First-principles data

G₀W₀@r2SCAN run on Ac2O2S (space group I4/mmm) finished: min. Eg^dir (G0W0, r2SCAN start) = 4.61 eV, difference between the direct and fundamental band gaps (G0W0 from r2SCAN) = 0.16 eV
r2SCAN+rVV10 run on scrutinyite-type SnO2 finished: formation enthalpy = -1.94 eV atom⁻¹; vs expt.: SnO2 (cassiterite, P42/mnm): formation enthalpy -581 kJ/mol (298 K)
DFT-r2SCAN run on CsClO4 (space group F-43m) finished: mass per unit volume = 2.69 g/cm3, formation energy ΔEcp relative to the most competing phases = 90 meV per atom, cohesive energy Ec = 2.90 eV atom⁻¹; vs expt.: CsClO4 (phase not stated): density 3.327 g/cm³ (277 K, orthorhombic)
DFT-r2SCAN run on tetragonal Zr3P (space group #82) finished: average volume per atom = 19.8 Å^3/atom
DFT-HSE06 run on orthorhombic Na2CdS2 (space group #72) finished: calculated energy gap = 2.74 eV
DFT-r2SCAN run on cubic Ti6CoSb (space group #200) finished: magnetic moment = 0.12 μ_B/atom
DFT-r2SCAN run on tetragonal GdYCo4B4 (space group #123) finished: mass per unit volume = 7.34 g/cm3, formation energy ΔEcp relative to the most competing phases = 1 meV per atom, cohesive energy Ec = 5.69 eV atom⁻¹, DOS at EF = 0.32 per eV per atom
DFT-HSE06 run on cubic Li2AgBi (space group #216) finished: average volume per atom = 19.6 Å^3/atom; vs expt.: volume 19.10 Å³/atom (diffraction)
r2SCAN+rVV10 run on monoclinic CuICl (space group #8) finished: highest magnetic moment on any atom = 0.39 Bohr magnetons, magnetic polarization J = 0.00 T, energy gain of the FM state over the most stable alternative spin configuration = -43 meV per magnetic atom
DFT-r2SCAN run on monoclinic GdPd2Au2 (space group #12) finished: formation enthalpy = -0.63 eV atom⁻¹
DFT-r2SCAN run on rhombohedral Li2GeTeO6 (space group #146) finished: mass per unit volume = 4.96 g/cm3, formation energy ΔEcp relative to the most competing phases = -19 meV per atom, cohesive energy Ec = 4.38 eV atom⁻¹
DFT-HSE06 run on tetragonal LiCo2BO4 (space group #121) finished: calculated smallest direct gap = 4.59 eV
DFT-r2SCAN run on cubic La3InB (space group #221) finished: average volume per atom = 30.6 Å^3/atom
DFT-PBE run on tetragonal RhSn2 (space group #140) finished: formation enthalpy = -0.38 eV atom⁻¹
DFT-r2SCAN run on orthorhombic LiAlB14 (space group #74) finished: calculated energy gap = 1.44 eV; vs expt.: band gap 1.82 eV (orthorhombic, single crystal, 300 K, indirect, optical absorption)
DFT-r2SCAN run on WRe3Al4 (space group P4mm) finished: mass per unit volume = 12.28 g/cm3, formation energy ΔEcp relative to the most competing phases = -14 meV per atom, cohesive energy Ec = 5.95 eV atom⁻¹, DOS at EF = 0.31 per eV per atom
DFT-r2SCAN run on cubic FeAsSe (space group #198) finished: magnetic moment = 0.00 μ_B/atom
HSE06+D3 run on monoclinic TaOI2 (space group #12) finished: magnetic moment = 0.00 μ_B/atom
DFT-r2SCAN run on trigonal BaTiTeO6 (space group #149) finished: formation enthalpy = -2.45 eV atom⁻¹
DFT-r2SCAN run on Ni3InC (space group Pm-3m) finished: average volume per atom = 11.3 Å^3/atom
DFT-r2SCAN run on triclinic ordered Rb0.6Na0.4GdO2 (space group #2) (remark: the magnetic order is undecided) finished: highest magnetic moment on any atom = 6.86 Bohr magnetons, magnetic polarization J = 0.24 T, energy gain of the FM state over the most stable alternative spin configuration = -4 meV per magnetic atom
r2SCAN+U run on rhombohedral CsFeF6 (space group #148) finished: F2 release energy = 1.11 eV per molecule, mass of F2 liberated in step 1 per unit mass of starting material = 12.6 %
r2SCAN+U run on cubic RaBaFeMoO6 (space group #216) finished: mass per unit volume = 7.36 g/cm3, formation energy ΔEcp relative to the most competing phases = 0 meV per atom
DFT-HSE06 run on monoclinic Mg3I2Cl4 (space group #12) finished: calculated energy gap = 5.54 eV